First-principles data

Task: estimate the PBE result for the (0001) surface of hexagonal close-packed Pb (5.8 Å film).
Answer: work function φ 3.66 eV
In experiments on Pb (phase not stated), the work function is 4.25 eV (measured in UHV).

Task: estimate the PET-OMAD-S (machine-learned potential) result for K2Pb7 (#164) (remark: doubtful: it relaxed to a cell whose proportions differ from the given one's by over 8%).
Answer: bulk modulus B_0 24 GPa

Q: What does HSE06@PBE give for the (001) surface of Sr2PdO3 (#71) (19.1 Å film)?
A: The calculated smallest direct gap is 2.215 eV.

Q: What does LDA give for TiZrCN (#99) (remark: doubtful: it includes the strain energy of another functional's geometry)?
A: The formation energy is -1.64 eV/atom.

Task: estimate the RPBE result for the (100) surface of MnVO4 (#65) (9.4 Å film).
Answer: work function φ 6.26 eV

Q: What does PBEsol give for the neutral Li interstitial in ordered K0.8Na0.2Cl (#12) (30-atom cell)?
A: The maximum displacement of a host atom from its unrelaxed position is 0.408 angstrom.

Q: What does rev-vdW-DF2 give for Cl at the S position (next to 3 Zr) in ZrPtS2Se2 (#156) (1 in 8)?
A: The substitution energy is -0.20 eV.

Task: estimate the r2SCAN result for Bi at the As position (7-fold site) in ZrAs2 (#62) (1 in 16) (remark: doubtful: it includes the strain energy of another functional's geometry).
Answer: substitution energy 1.50 eV

Q: What does SCAN give for the (11-20) surface of Ga2AlAs3 (#156) (10.2 Å film) (remark: doubtful: it includes the strain energy of another functional's geometry)?
A: The surface energy per unit area is 0.77 J/m^2.

Q: What does HSE06+D3(BJ) give for periclase (MgO)?
A: The calculated energy band gap is 6.15 eV.
As measured, it has a band gap of 7.8 eV.

Q: What does revTPSS give for Si substituting for Ga in Ni2GaAl (P4/mmm) (25% Si)?
A: The DOS within ~0.4 eV of E_F is 0.407 states/eV per atom.

Task: estimate the RPBE result for a (100)-oriented film of TiAl3 (about 10 Å thick, with Ag for the outermost Al).
Answer: DOS within ~0.2 eV of E_F 0.736 states/eV per atom, spin polarization near the Fermi level 12.94 % and maximum spin magnetic moment on a single atom 0.893 μ_B

Task: estimate the PBE result for a neutral S vacancy (site 4 of 7) in W2Mo2SeS7 (#8) (24-atom cell, from the pure elements) (remark: doubtful: it includes the strain energy of another functional's geometry).
Answer: formation energy 3.10 eV

Q: What does r2SCAN give for Na4Fe3ZnAs4 (Pmm2)?
A: The DOS within ~0.4 eV of E_F is 0.370 states/eV per atom, the spin polarization near the Fermi level is -36.94 % and the maximum spin magnetic moment on a single atom is 3.155 μ_B.

Q: What does PET-MAD-S 1.6 (machine-learned potential) give for Ga4AlN5 (I-4)?
A: The bulk modulus B_0 is 193 GPa.

Q: What does r2SCAN+D3(BJ) give for a neutral Sb vacancy (next to 2 S and 4 Te) in Sb6STe8 (#2) (30-atom cell)?
A: The calculated largest gap near E_F is 0.348 eV and the calculated energy separation between the highest filled and lowest empty states is 0.000 eV.

Q: What does PBEsol give for W substituting for Nb in KNaTaNbO6 (F-43m) (1 in 4) (remark: doubtful)?
A: The substitution energy is 1.94 eV.

Task: estimate the PBEsol result for ScGaO3 (#155) (remark: doubtful).
Answer: harmonic mean of the directional hole effective masses 1.377 m₀

Q: What does r2SCAN+D3(BJ) give for the (010) surface of M'-YTaO4 (#13) (11.1 Å film)?
A: The surface energy per unit area is 1.02 J/m^2.

Q: What does rSCAN give for NbWMo (#156)?
A: The DOS within ~0.4 eV of E_F is 0.488 states/eV per atom.

Q: What does PBE0 give for ScInGa2O6 (#146)?
A: The calculated energy band gap is 5.21 eV.

Task: estimate the rVV10 result for Bi at the Te position (site 2 of 4) in WMo3Se4Te4 (#156) (1 in 12).
Answer: calculated largest gap near E_F 0.362 eV and calculated energy separation between the highest filled and lowest empty states 0.000 eV

Q: What does LAK give for Ta3Hf2C5 (Cm)?
A: The DOS within ~0.4 eV of E_F is 0.520 states/eV per atom.

Q: What does PBEsol give for the (0001) surface of AuCu3O2 (#166) (8.7 Å film)?
A: The surface energy per unit area is 0.52 J/m^2.